First-principles data

compound, space group, case, lab value, method, remark, result
orthorhombic lithium gallium selenide, -, -, volume 22.98 Å³/atom (diffraction), HSE, -, volume per atom 23.5 Å³ per atom
CsCl-type TlI, Pm-3m, -, volume 36.99 Å³/atom (diffraction), OFR2, -, volume per atom 36.1 Å³ per atom
TiOBr (titanium oxybromide), No. 59, -, "a = 3.485 Å (short in-plane axis, on the paper's own axes)", r²SCANh, -, lattice parameter a 3.513 angstrom; cell length b 3.768 angstrom; lattice parameter c 8.796 angstrom
antifluorite beryllium carbide, -, -, a = 4.33 Å (CaF2 type), vdW-DF-cx, -, lattice parameter a 4.333 angstrom
C40 chromium disilicide, No. 180, -, "a = 4.42, c = 6.35 Å (C40)", r²SCAN+D3, -, lattice parameter a 4.341 angstrom; lattice parameter c 6.283 angstrom
delta-yttrium sulfide, No. 11, -, formation enthalpy -1180 kJ/mol (298 K), GGA-PBE, -, E_f -2.11 eV atom⁻¹
tetragonal gamma-lithium aluminate, -, -, -, HSEsol, -, calculated electronic band gap 6.53 eV
hexagonal Mn5Si3, P63/mcm, -, "ordered moment 2.3 μB (for Mn, the largest of the sites' moments)", r²SCAN+D4, -, site-resolved spin magnetic moment of Mn 3.23 Bohr magnetons
Eu1 Ge1 S4 Zn1, No. 70, -, -, revPBE+D3, -, E_f -1.03 eV atom⁻¹
α-manganese sulfate, -, -, formation enthalpy -1065.3 kJ/mol (298 K), optB88-vdW, -, E_f -1.53 eV atom⁻¹
WCl4 (tungsten tetrachloride), No. 12, -, -, r²SCAN+rVV10, -, calculated electronic band gap 0.38 eV
skutterudite cobalt triarsenide, No. 204, -, -, r²SCAN+D4, -, C33 279 GPa; C44 90.9 GPa; C66 90.9 GPa
B1 sodium bromide, -, -, "longitudinal speed of sound 3.28 km/s (at 298 K), transverse speed of sound 1.912 km/s (rock salt, 300 K, Hill average of single-crystal elastic constants, ultrasonic pulse), Debye temperature 225 K (rocksalt, calorimetric, low-temperature limit)", BLYP, -, longitudinal sound speed c_l 3.24 km/s; v_T 1.86 km/s; Debye temperature 201 K
Ce3Ga3Ge2O10S3, P-62c, -, -, PBE0, -, volume per atom 15.7 Å³ per atom
titanium aluminum nitride (Ti2AlN), No. 194, -, "shear modulus 120 GPa (speed of sound), Young's modulus 277 GPa (ultrasonic pulse echo), Poisson's ratio 0.18 (MAX phase, hexagonal)", revTPSS, -, effective isotropic shear modulus μ 126 GPa; Young's modulus (isotropic average) 302 GPa; Poisson coefficient ν in the isotropic approximation 0.196; C11 330 GPa; C12 72.8 GPa; C13 95.6 GPa
NbF5 (niobium pentafluoride), No. 12, -, -, r²SCANh, -, calculated electronic band gap 6.66 eV
PtS, P42/mmc, -, "band gap 0.64 eV (tetragonal, B17, polycrystal, thermal gap, p-type)", r²SCAN0, -, "calculated smallest direct band-gap energy E_g,dir 2.80 eV"
chalcopyrite copper iron sulfide, -, -, -, r²SCAN+rVV10, -, cohesive energy 4.33 eV atom⁻¹
cubic zinc telluride, -, on the r2SCAN+rVV10 structure, "band gap 2.2 eV (cubic, 298 K)", r²SCAN0, -, calculated electronic band gap 3.29 eV
Heusler Co2FeSi, -, -, -, r²SCAN, -, cohesive energy 5.11 eV atom⁻¹
YB6 (yttrium hexaboride), No. 221, -, -, PBE+D3, -, volume per atom 9.6 Å³ per atom
gamma-copper(I) bromide, -, -, "C11 43.5 GPa, C12 34.9 GPa", vdW-DF3-opt2, -, effective isotropic shear modulus μ 10.4 GPa; Young's modulus (isotropic average) 29.2 GPa; Poisson coefficient ν in the isotropic approximation 0.401; C11 56.5 GPa; C12 45.5 GPa; C13 45.5 GPa
Os, P63/mmc, -, "shear modulus 275.2 GPa (single crystal, Hill average of measured single-crystal constants), Young's modulus 620 GPa (hexagonal, 298 K), Poisson's ratio 0.25 (hexagonal, 293 K), C11 749.5 GPa (single crystal, 300 K), C12 229.9 GPa (single crystal, 300 K), C13 217.8 GPa (single crystal, 300 K)", r²SCAN+rVV10, -, effective isotropic shear modulus μ 288 GPa; Young's modulus (isotropic average) 710 GPa; Poisson coefficient ν in the isotropic approximation 0.232; C11 809 GPa; C12 247 GPa; C13 240 GPa
cubic rubidium sulfide, -, -, -, r²SCAN+D3, -, calculated electronic band gap 2.41 eV
c-boron arsenide, -, -, "zone-centre LO phonon 714 cm⁻¹ (zinc blende, Raman scattering)", r²SCAN+D3, -, highest zone-center phonon frequency with LO-TO splitting 709 1/cm; LO phonon frequency at Γ 709 1/cm
B2 HfRu, No. 221, -, "formation enthalpy -183.6 kJ/mol, or -0.9514 eV/atom (calorimetry)", "HSE06, corrected for spin-orbit coupling", -, E_f -1.03 eV atom⁻¹
zinc-blende GaP, F-43m, -, "shear modulus 56.5 GPa, Young's modulus 139 GPa (polycrystal, 298 K), Poisson's ratio 0.307 (zincblende), C11 140.5 GPa (cubic), C12 62 GPa (zincblende, 300 K)", optB86b-vdW, -, effective isotropic shear modulus μ 51.3 GPa; Young's modulus (isotropic average) 127 GPa; Poisson coefficient ν in the isotropic approximation 0.235; C11 128 GPa; C12 55.6 GPa; C13 55.6 GPa
BaDy2CuO5, Pnma, -, volume 13.73 Å³/atom (diffraction), HSE, -, volume per atom 13.6 Å³ per atom
trippkeite (copper(II) metaarsenite), -, -, -, rVV10, -, bulk elastic modulus 36 GPa
intermetallic ScAu2, No. 139, -, formation enthalpy -250.2 kJ/mol (high-temperature direct synthesis calorimetry), BEEF-vdW, -, E_f -0.77 eV atom⁻¹
zinc-blende CuCl, F-43m, on the r2SCAN+D4 structure, refractive index 1.9 (at 10000 nm), r²SCAN, "of the electrons alone, at long wavelengths", index of refraction (n) 2.13; birefringence Δn 0.000
α-tungsten hexachloride, -, -, formation enthalpy -602.5 kJ/mol (298 K), MS2, -, E_f -0.90 eV atom⁻¹